| Compound | Symmetry | System | measured | Theory | Volume [Å³ per atom] |
|---|---|---|---|---|---|
| TiZrCl4Br4 | P-1 | superlattice period 2 + 2 | - | r2SCAN+D3(BJ) | 28.8 |
| A15 Ta3Ge | Pm-3n | - | - | r²SCAN | 17.1 |
| AlAg3 | Pmmn | - | - | HSE | 16.9 |
| AgCuBa2Sb2 | P-3m1 | superlattice period 2 + 2 | - | GGA-PBEsol | 29.3 |
| Cr2Mn3Al | P4/mmm | - | - | r²SCAN | 11.2 |
| MgZnSn2Sb4 | I-4 | 3 + 3 superlattice | - | SevenNet-0 (machine-learned potential) | 34.3 |
| MoTiSe2Te2 | P3m1 | - | - | r2SCAN+rVV10 | 24.1 |
| Pt3Rb2S4 | Fmmm | - | volume 25.59 Å³/atom (diffraction) | PET-OMat-S (machine-learned potential) | 26.6 |